DFT results

## Ir7Ge3Si (P-6m2)
PBEsol results
remark: doubtful: it relaxed to a cell whose proportions differ from the given one's by over 8%
density of states within about 0.4 eV of the Fermi level: 0.530 states/eV per atom

## C20H13Br2As (P-1)
HSE06+D3 results
calculated smallest direct gap: 3.998 eV

## UGa3 (P4/mmm)
HSE06 results
remark: not the ground state
volume: 19.6 Å³ per atom
observed: UGa3 (Pm-3m): volume 19.16 Å³/atom (diffraction)

## L12 Ni3Fe (Pm-3m)
HSE06 results
calculated band gap: 0.00 eV

## C18H16N2O4 (P-1), -3% biaxial strain in the (100) plane
rVV10 results
remark: doubtful
hole mass (harmonic mean over directions): 4.626 m_e

## SnSi7C8 (R3m), -1% biaxial strain in the (0001) plane
r²SCAN results
volume: 10.8 Å³ per atom

## NbNi2 (I4/mmm)
HSE06 results
formation energy: -0.22 eV per atom

## Ag3InP2O8 (C2/m)
AK13 results
calculated smallest direct gap: 2.845 eV

## ScNb4 (C2/m)
MACE-MPA-0 (machine-learned potential) results
shear modulus (Hill average): 16.04 GPa
Young's modulus (Hill average): 46.12 GPa
Poisson's ratio (Hill average): 0.438
longitudinal speed of sound in a polycrystal: 4.444 km/s
transverse speed of sound in a polycrystal: 1.479 km/s
elastic Debye temperature: 188.2 K

## Mg2BeCd2HgSe6 (Pm)
SCAN results
volume: 25.7 Å³ per atom

## Au3Ag4Cu2Sb3 (P3m1)
r²SCAN results
density: 10.93 g/cm³
mean distance to the nearest neighbour: 2.777 Å
lattice constant a: 3.171 Å
lattice constant c: 26.43 Å
mean distance from the Sb site to its 12 nearest neighbours: 3.069 Å

## SrSO (Imm2)
MS1 results
volume: 21.7 Å³ per atom